HSE run on Ga2InSbAs2 in P3m1, (11-20)-oriented surface, 8.6 Å film finished: electron affinity χ = 3.7 eV
GGA-PBEsol run on wurtzite CdSe in P6_3mc, (11-20)-oriented surface, 8.6 Å film finished: electron affinity χ = 4.3 eV [experiment: CdSe (P63mc): electron affinity = 4.87 eV (photoemission ionisation energy minus band gap)]